First-principles data

| crystal | space group | system | method | volume [Å3/atom] | experimental value |
|---|---|---|---|---|---|
| MoReS4 | P-6m2 | - | PBE+D3(BJ) | 17.0 | - |
| ilmenite-type MnGeO3 | R-3 | +2.4% biaxial strain in the (0001) plane | PBEsol | 10.6 | unstrained MnGeO3 (Pbca): volume 12.20 Å³/atom (diffraction) |
| MoO6W | P4/nmm | - | PET-OMat-S (machine-learned potential) | 14.3 | - |
| AlInPSb | P-4m2 | - | WC | 27.4 | - |